Calculated properties

| Formula | Symmetry | System | Theory | Remark | Result | expt. |
|---|---|---|---|---|---|---|
| Hf3S4Se2 | - | 2D slab | TM | - | conduction band minimum below the vacuum level 4.95 eV | - |
| monoclinic GeMgO4Zn | Cm, monoclinic | - | DFT-PBEsol | doubtful | directionally averaged hole effective mass (harmonic mean) 2.517 mₑ | - |
| trigonal Mn4NbZr | P-3m1, trigonal | - | DFT (r2SCAN) | doubtful: the cells may be in different spin or electronic states, so their differences needn't come from the stated change | bulk modulus B 89 GPa | - |
| orthorhombic ordered Ba0.5Sr1.5IrO4 | Amm2, orthorhombic | - | DFT (r2SCAN) | - | DOS within ~0.4 eV of E_F 0.442 states/eV per atom | - |
| MgSn4ZnO6 | Cm | - | r2SCAN+D3(BJ) | - | directionally averaged hole effective mass (harmonic mean) 0.569 mₑ | - |
| monoclinic F8SiZn2(0 0 1) surface | C2/m, monoclinic | 8.5 Å film | DFT (r2SCAN) | - | computed energy band gap 5.49 eV | - |
| trigonal CsHNaP(11-20) surface | P3m1, trigonal | 10.2 Å film | HISS | doubtful: it includes the strain energy of another functional's geometry | specific surface energy 0.32 J/m² | - |
| tetragonal CaMg4Sn3 | P4/mmm, tetragonal | Ca_Sn^0 (8-fold site), 32-atom cell | DFT-PBEsol | - | DOS within ~0.4 eV of E_F 0.386 states/eV per atom | - |
| NaCl-type ErS | - | - | DFT-PBEsol | not the ground state | a-axis length 5.465 Å | a = 5.442 Å (diffraction) |
| orthorhombic ordered Zr0.375Ti0.625N | F222, orthorhombic | C_N (site 2 of 5), 1 in 16 | TM | doubtful: it includes the strain energy of another functional's geometry | ΔE_sub 1.55 eV | - |
| RbAlS2 | C2/c | - | DFT (LDA) | - | V/N 25.8 A^3/atom | - |
| Ta2Co3Au2 | R-3m | (0001) surface, 19.9 Å film | HISS | doubtful: it includes the strain energy of another functional's geometry | specific surface energy 1.37 J/m² | - |
| rhombohedral ordered Ta0.875Nb0.125C | R-3m, rhombohedral | - | PET-OMat-S (machine-learned potential) | - | E_form -0.63 eV per atom | - |
| tetragonal FeIr6Pt | P4/mmm, tetragonal | Ag_Ir (next to 2 Fe, 8 Ir and 2 Pt), 1 in 24 | DFT-PBEsol | - | ΔE_sub 0.98 eV | - |
| tetragonal ordered InP0.8Sb0.2 | I-4, tetragonal | - | GFN1-xTB (tight binding) | - | single-crystal elastic constant C44 26.67 GPa; highest Γ-point phonon frequency of the simulation cell 345.5 cm^-1; polycrystalline Poisson's ratio ν (Hill average) 0.355; empirically estimated Vickers hardness 3.071 GPa; polycrystalline P-wave velocity 4.295 km/s; transverse elastic wave velocity in the polycrystal 2.037 km/s | - |
| rhombohedral Au6Co2Ga6Ni | R3, rhombohedral | - | DFT-PBEsol | - | V/N 16.2 A^3/atom | - |